NaClO3 (P213): calculated and measured properties

Bulk modulus: calculated: PBE 22.9 GPa; MS2 28.9 GPa; RPBE 17.2 GPa; r2SCAN+D3 33.6 GPa; PBE0 25.1 GPa; PBEsol 26.1 GPa; rVV10 33.4 GPa; LDA 37.6 GPa; HSE06 25.2 GPa; PBE+D3 28.7 GPa; vdW-DF2 30.5 GPa; PBEsol, Reuss's bound at 300 K, on the crystal relaxed again in that 20.2 GPa; r2SCAN 30.6 GPa; optB86b-vdW 30 GPa | measured: 25.89 GPa (cubic, 298 K, adiabatic, from single-crystal constants, resonance); 25.6 GPa (single crystal, 298 K, from single-crystal elastic constants)
Poisson's ratio: calculated: vdW-DF-cx 0.261; r2SCAN 0.28; PBE 0.27; HSE06 0.266; r2SCAN0 0.276; PBE0 0.265; PBE+D3 0.279; r2SCAN+rVV10 0.291; MS2 0.28; r2SCAN+D4 0.284; PBEsol 0.273; LDA 0.293; HSE06+D3 0.277; r2SCANh 0.28 | measured: 0.277 (cubic, 298 K, Hill average of single-crystal constants, resonance); 0.271 (cubic, 298 K, Hill average of single-crystal constants, ultrasonic pulse)
C12: calculated: BEEF-vdW 15.4 GPa; HSE06 14 GPa; LDA 21.3 GPa; HSE06+D3 17.1 GPa; optB86b-vdW 15.9 GPa; PBE0 13.8 GPa; PBEsol 14.2 GPa; PBE 13 GPa; B3LYP 14.3 GPa; HSEsol 15.2 GPa; r2SCAN 16.5 GPa; RPBE 10.7 GPa; LAK 21.3 GPa; r2SCAN+D3 18.3 GPa | measured: 14.2 GPa (cubic, single crystal, 298 K); 14.1 GPa (single crystal, 293 K, ultrasonic); 21.6 GPa (77 K, ultrasonic pulse superposition)
Formation energy: calculated: r2SCAN+D4 -0.778 eV/atom; HSE06 -0.636 eV/atom; r2SCANh -0.713 eV/atom; rVV10 -0.764 eV/atom; r2SCAN -0.735 eV/atom; PBE0 -0.628 eV/atom; PBE -0.66 eV/atom; PBEsol -0.763 eV/atom; B3LYP -0.602 eV/atom; LDA -0.995 eV/atom; rev-vdW-DF2 -0.761 eV/atom; SevenNet-l3i5 (machine-learned potential) -0.68 eV/atom; PET-MAD (a learned potential that was trained on r2SCAN), at its own relaxed structure and not DFT's -0.738 eV/atom; RPBE -0.533 eV/atom | measured: -365.8 kJ/mol, or -0.7583 eV/atom (formation enthalpy, 298 K); -366.77 kJ/mol, or -0.76026 eV/atom (formation enthalpy, 298 K)
Shear modulus: calculated: LDA 18 GPa; B3LYP 14.1 GPa; LAK 19.1 GPa; HSE06 14 GPa; r2SCAN 15.7 GPa; BEEF-vdW 13.8 GPa; PBE0 14 GPa; optB88-vdW 16.5 GPa; PBE+D3 14.9 GPa; PBEsol 13.9 GPa; AM05 12.1 GPa; r2SCAN0 16.6 GPa; MS2 14.9 GPa; PBE 12.4 GPa | measured: 13.56 GPa (cubic, 298 K, Hill average of single-crystal constants, resonance); 13.8 GPa (cubic, 298 K, Hill average of single-crystal constants, ultrasonic pulse)
Highest zone-center phonon (calculated without LO-TO splitting): calculated: PBEsol 943.2 cm⁻¹; r2SCAN 992 cm⁻¹ | measured: 984 cm⁻¹ (Raman)